Calculated properties

Q: What does r2SCAN meta-GGA give for In2B5P3As4 (R3m)?
A: The calculated density is 4.907 g/cm³, the mean distance to the closest neighbouring atom is 2.119 Å, the unit cell dimension a is 3.540 Å, the unit-cell edge length c is 63.27 Å and the mean bond length between the B site and its 4 nearest neighbours is 2.116 Å.

Experimentally, unstrained Fe3Si (Fm-3m) has a density of 7.191 g/cm³ (single crystal, 293 K).
Task: estimate the r2SCAN meta-GGA result for Fe3Si (Fm-3m) (-3.6% uniaxial strain along [110]).
Answer: calculated density 7.250 g/cm³, mean distance to the closest neighbouring atom 2.441 Å, minimum first-shell distance around Fe 2.440 Å, longest Fe bond length in the first coordination shell 2.455 Å and strain averaged over the two transverse directions 2.326 %

Task: estimate the r2SCAN meta-GGA result for Ir4Sn3Pb5 (P-43m, No. 215).
Answer: calculated density 12.83 g/cm³, mean distance to the closest neighbouring atom 2.803 Å, unit cell dimension a 6.540 Å, mean nearest-neighbour (NN) distance of tin for a coordination number of 4 2.804 Å and mean nearest-neighbour (NN) distance of lead for a coordination number of 4 2.850 Å

Task: estimate the r2SCAN meta-GGA result for Hg5S2Te3 (R3m, No. 160).
Answer: calculated density 7.616 g/cm³, mean distance to the closest neighbouring atom 2.676 Å, unit cell dimension a 4.470 Å, unit-cell edge length c 54.81 Å and mean bond length between the Hg site and its 4 nearest neighbours 2.743 Å

Q: What does DFT (PBEsol) give for Hf2TiNbN (P4/mmm, No. 123)?
A: The calculated density is 10.56 g/cm³, the mean distance to the closest neighbouring atom is 2.304 Å, the unit cell dimension a is 4.460 Å, the unit-cell edge length c is 4.047 Å and the mean bond length between the Nb site and its 12 nearest neighbours is 3.059 Å.

In experiments on NaGa4 (I4/mmm), a = 4.223, c = 11.19 Å (diffraction).
Task: estimate the r2SCAN meta-GGA result for NaGa4 (I4/mmm, No. 139).
Answer: calculated density 5.122 g/cm³, mean distance to the closest neighbouring atom 2.673 Å, unit cell dimension a 4.191 Å and mean bond length between the Na site and its 16 nearest neighbours 3.348 Å

Task: estimate the r2SCAN meta-GGA result for HfSnSi2CGe3 (Cm, No. 8).
Answer: calculated density 6.012 g/cm³, mean distance to the closest neighbouring atom 2.230 Å, b 3.880 Å, unit-cell edge length c 6.227 Å, cell angle beta (conventional cell) 97.74 degrees and average distance from the Hf site to the atoms in its nearest-neighbour shell 2.205 Å

Q: What does r2SCAN meta-GGA give for NiAg3 (Pmmm, No. 47)?
A: The calculated density is 10.23 g/cm³, the mean distance to the closest neighbouring atom is 2.726 Å, the unit cell dimension a is 2.871 Å, the b is 3.658 Å, the unit-cell edge length c is 5.909 Å and the mean bond length between the Ag site and its 12 nearest neighbours is 2.822 Å.

Q: What does r2SCAN meta-GGA give for Nb10CoRh (C2/m, No. 12)?
A: The calculated density is 8.918 g/cm³, the mean distance to the closest neighbouring atom is 2.749 Å, the unit cell dimension a is 9.153 Å, the b is 6.527 Å, the unit-cell edge length c is 7.173 Å and the cell angle beta (conventional cell) is 108.5 degrees.

Q: What does HSE06 hybrid DFT give for Au2Ga2Se3Te (C2)?
A: The calculated density is 7.179 g/cm³, the mean distance to the closest neighbouring atom is 2.486 Å, the unit cell dimension a is 12.68 Å, the b is 6.060 Å, the unit-cell edge length c is 6.059 Å and the cell angle beta (conventional cell) is 116.9 degrees.

Task: estimate the r2SCAN meta-GGA result for FePtSi2 (P4/mmm).
Answer: calculated density 10.11 g/cm³, mean distance to the closest neighbouring atom 2.545 Å, unit cell dimension a 4.025 Å, unit-cell edge length c 3.115 Å and mean bond length between the Pt site and its 8 nearest neighbours 2.545 Å

Q: What does r2SCAN meta-GGA give for InGa4N5 (Imm2, No. 44)?
A: The calculated density is 6.317 g/cm³, the mean distance to the closest neighbouring atom is 1.966 Å, the unit cell dimension a is 3.246 Å, the b is 16.32 Å, the unit-cell edge length c is 4.602 Å and the mean bond length between the Ga site and its 4 nearest neighbours is 1.961 Å.